{"formula": "tetragonal Ba5Mg", "sg": "P4/mmm", "xc": "r2SCAN meta-GGA", "a-axis length [Å]": 4.437, "c lattice constant [Å]": 17.97, "crystal density [g/cm³]": 3.338, "average nearest-neighbor distance ⟨dNN⟩ [Å]": 4.103, "smallest interatomic separation [Å]": 3.768}
{"formula": "rocksalt cadmium selenide", "case": "Hg on the Cd site, sublattice concentration 1/16", "xc": "GGA-PBEsol", "a-axis length [Å]": 5.646, "average distance from the impurity site to the 6 nearest atoms [Å]": 2.851, "ΔV_atom/V_atom [%]": 0.981}
{"formula": "Zr5TiC6", "sg": "P-1", "case": "O substituting for C (next to 6 Zr), 1 in 18", "xc": "r2SCAN meta-GGA", "a-axis length [Å]": 3.290, "b [Å]": 6.577, "c lattice constant [Å]": 7.354, "average distance from the impurity site to the 6 nearest atoms [Å]": 2.378, "ΔV_atom/V_atom [%]": -0.329}
{"formula": "orthorhombic Na2SnBr4", "sg": "Cmmm", "xc": "HSE06 hybrid DFT", "a-axis length [Å]": 8.521, "b [Å]": 12.24, "c lattice constant [Å]": 4.313}
{"formula": "triclinic Na2H4NiSe2O10", "sg": "P-1", "xc": "HSE06 hybrid DFT", "a-axis length [Å]": 5.527, "b [Å]": 5.967, "c lattice constant [Å]": 7.245, "experiment": "a = 5.912, b = 7.182, c = 5.511 Å (structure determination, on the paper's own axes)"}
{"formula": "orthorhombic SrNiGe2", "sg": "Cmmm", "xc": "r2SCAN meta-GGA", "a-axis length [Å]": 4.146, "b [Å]": 17.25, "c lattice constant [Å]": 4.443, "crystal density [g/cm³]": 6.095, "average nearest-neighbor distance ⟨dNN⟩ [Å]": 2.606, "smallest interatomic separation [Å]": 2.362}
{"formula": "Ti4NiGaN2", "sg": "P-6m2", "xc": "r2SCAN meta-GGA", "a-axis length [Å]": 2.967, "c lattice constant [Å]": 12.95, "crystal density [g/cm³]": 5.852, "average nearest-neighbor distance ⟨dNN⟩ [Å]": 2.227, "smallest interatomic separation [Å]": 2.071}
{"formula": "FeSi2", "sg": "P4/mmm", "case": "Pb substituting for Si, 1 in 16", "xc": "r2SCAN meta-GGA", "a-axis length [Å]": 2.715, "c lattice constant [Å]": 5.195, "average distance from the impurity site to the 5 nearest atoms [Å]": 2.581, "ΔV_atom/V_atom [%]": 4.316}
{"formula": "rhombohedral Co2Pt2Cu3", "sg": "R3m", "case": "Ni on the Pt site (next to 3 Co, 3 Cu and 6 Pt), 12.5% Ni-doped", "xc": "r2SCAN meta-GGA", "a-axis length [Å]": 2.622, "c lattice constant [Å]": 44.43, "average distance from the impurity site to the 12 nearest atoms [Å]": 2.610, "ΔV_atom/V_atom [%]": -1.690}
{"formula": "monoclinic Pt4In", "sg": "C2/c", "case": "Zn on the In site, sublattice concentration 1/6", "xc": "r2SCAN meta-GGA", "a-axis length [Å]": 6.929, "b [Å]": 14.02, "c lattice constant [Å]": 4.150, "average distance from the impurity site to the 13 nearest atoms [Å]": 2.855, "ΔV_atom/V_atom [%]": -1.059}
{"formula": "BaSrW2O8", "sg": "I-4m2", "xc": "HSE06 hybrid DFT", "a-axis length [Å]": 7.887, "c lattice constant [Å]": 7.042, "crystal density [g/cm³]": 5.463, "average nearest-neighbor distance ⟨dNN⟩ [Å]": 1.916, "smallest interatomic separation [Å]": 1.770}
{"formula": "tetragonal Zr5AlPb2", "sg": "I4/mcm", "xc": "r2SCAN meta-GGA", "a-axis length [Å]": 11.32, "c lattice constant [Å]": 5.580, "crystal density [g/cm³]": 8.337, "average nearest-neighbor distance ⟨dNN⟩ [Å]": 2.898, "smallest interatomic separation [Å]": 2.790}
{"formula": "tetragonal V2Ru", "sg": "I4/mmm", "xc": "r2SCAN meta-GGA", "a-axis length [Å]": 2.960, "c lattice constant [Å]": 9.032}
{"formula": "rhombohedral LiSr3IrO6", "sg": "R-3c", "case": "Co on the Ir site, sublattice concentration 1/4", "xc": "r2SCAN meta-GGA", "a-axis length [Å]": 9.594, "c lattice constant [Å]": 11.11, "ΔV_atom/V_atom [%]": -0.852}
{"formula": "Hf3GaC2", "sg": "P63/mmc", "xc": "r2SCAN meta-GGA", "a-axis length [Å]": 3.291, "c lattice constant [Å]": 19.19}
{"formula": "orthorhombic Fe11BrO16", "sg": "Pmm2", "xc": "r2SCAN meta-GGA", "a-axis length [Å]": 6.010, "b [Å]": 6.130, "c lattice constant [Å]": 8.575}